## B20 CoSi, -3% biaxial strain parallel to (001), zero out-of-plane strain
DFT (PBEsol) results
energy relative to the unstrained structure: 37.70 meV per atom
mean biaxial stress (tension positive): -20.45 GPa

## CsKH6SnO6 (#146), (0001) in-plane biaxial strain of +3%
DFT (r2SCAN) results
remark: doubtful
m_h* (harmonic average over directions): 3.511 m_0

## Ge3Si3N8 (#5)
PBE+D3(BJ) results
theoretical bandgap energy: 2.85 eV

## Au (#225)
DFT (r2SCAN) results
volume per atom: 17.8 Å³ per atom
measured: volume = 16.88 Å³/atom (293 K, diffraction)